Simulation summary

Formula, Space group, Method, Bulk modulus [GPa], measured
orthorhombic AlO(OH) (aluminum oxyhydroxide), #31, "vdW-DF2, Reuss's bound, as under hydrostatic pressure", 98, "bulk modulus 152 GPa (powder, static compression)"
C16 Zr2Ni, I4/mcm, r²SCAN+D4, 124, "bulk modulus 119 GPa (CuAl2 type (C16), extrapolated to 0 K)"
Th3P4-type La3S4, -, HSEsol, 91, bulk modulus 74 GPa
bismuthinite (bismuth sulfide), #62, vdW-DF-cx, 41, bulk modulus 36.6 GPa (pressure-volume equation of state)